First-principles data

DD-r2SCANH run on Mg3ZnSe4 (Amm2), -1% biaxial strain in the (010) plane finished: calculated energy band gap = 4.06 eV
N12 run on ordered Sn₀.₇₅Ge₀.₂₅O₂ (P4̄m2, no. 115), +2% biaxial strain in (110), no Poisson relaxation finished: calculated energy band gap = 0.84 eV
HISS+SOC run on BaMnN₃ (Cmcm, no. 63) finished: calculated energy band gap = 0.00 eV
DD-r2SCANH run on MgCN₂ (R3̄m, no. 166), uniaxial [0001] strain of +1% finished: calculated energy band gap = 6.37 eV
HSE06 hybrid DFT run on W₂IrRh (Cmmm, no. 65) finished: calculated energy band gap = 0.00 eV
rev-vdW-DF2 run on HfV₄ (C2/m, no. 12) finished: calculated energy band gap = 0.00 eV
HSE06 hybrid DFT run on W2Se3Te (Imm2) finished: calculated energy band gap = 1.32 eV
GGA-PBEsol run on ZnIn₂SSe₃ (P1, no. 1) finished: calculated energy band gap = 1.02 eV
vdW-DF3-opt2 run on Ag2CuIn (P4/mmm) finished: calculated energy band gap = 0.00 eV
GGA-PBEsol run on In3Al3NP5 (P3m1), at 1.5 GPa finished: calculated energy band gap = 0.00 eV
HSE06 hybrid DFT run on Cu₂Te₂S (C2/m, no. 12), (001) plane strained biaxially by +1.5% finished: calculated energy band gap = 0.00 eV
HSE06 hybrid DFT run on LiO (Immm, no. 71) finished: calculated energy band gap = 4.24 eV [experimental value: LiO (P63/mmc): optical gap = 3.0 eV (powder, 295 K, UV/Vis diffuse reflectance)]
HISS run on SrIn₂SnO₆ (R3, no. 146), fixed CaIn₂SnO₆ cell finished: calculated energy band gap = 4.23 eV
DFT-LDA run on rock-salt InAs (Fm3̄m, no. 225), uniaxial [110] strain of -4.5% finished: calculated energy band gap = 0.00 eV [experimental value: unstrained InAs (zinc blende, F-43m): band gap = 0.36 eV]
HSE06 hybrid DFT run on Ba₃BeN₂Se (P4/mmm, no. 123) finished: calculated energy band gap = 0.80 eV
GGA-PBEsol run on AgCr₂BiCl₈ (I422, no. 97) (remark: not the ground state) finished: calculated energy band gap = 0.80 eV
HISS run on NbPtAl₂ (P4/mmm, no. 123), uniaxial [001] strain of +1.5%, laterally clamped finished: calculated energy band gap = 0.00 eV
HSE06 hybrid DFT run on Gd₃ZrO (P4̄m2, no. 115), uniaxial [001] strain of -1.5% finished: calculated energy band gap = 0.00 eV
r2SCAN+rVV10 run on Tl2Pb2S3 (C2/m), -2% biaxial strain in the (001) plane finished: calculated energy band gap = 0.41 eV
r2SCANh+SOC run on In2Al3P5 (R3m), on the lattice of In2Al3As5 finished: calculated energy band gap = 2.05 eV
HSE12s run on Hf₂TiS₂Se₄ (P3̄m1, no. 164) finished: calculated energy band gap = 0.58 eV
DD-r2SCANH run on V2MoO8 (Cmm2), +2% uniaxial strain along [100] finished: calculated energy band gap = 2.52 eV
HSE06 hybrid DFT run on Na2AgCuSe2 (P-6m2) finished: calculated energy band gap = 0.64 eV
r2SCAN meta-GGA run on K₃CuO₂ (Ibam, no. 72) finished: calculated energy band gap = 1.87 eV
HSE06+D3 run on CIN (R3m, no. 160), under an applied pressure of 3 GPa finished: calculated energy band gap = 5.30 eV
HSE06 hybrid DFT run on Y₂RuAgC (P4/mmm, no. 123) finished: calculated energy band gap = 0.00 eV
evGW0@r2SCAN run on CuIrS2 (P21/m) finished: calculated energy band gap = 1.60 eV
r2SCAN meta-GGA run on VTiCN (P2/m, no. 10) finished: calculated energy band gap = 0.00 eV
PBEsol+D3(BJ) run on ordered Al₀.₆Ga₀.₄Sb₀.₄As₀.₆ (Cm, no. 8) finished: calculated energy band gap = 0.81 eV
HSE06 hybrid DFT run on Mn₂As (P4/nmm, no. 129), fixed Mn₂Sb cell finished: calculated energy band gap = 0.00 eV
SOGGA run on Ca2Mn4PbGe3 (Amm2) finished: calculated energy band gap = 0.00 eV
PBEsol+DMFT run on InPbCrF₆ (P3, no. 143) finished: calculated energy band gap = 2.28 eV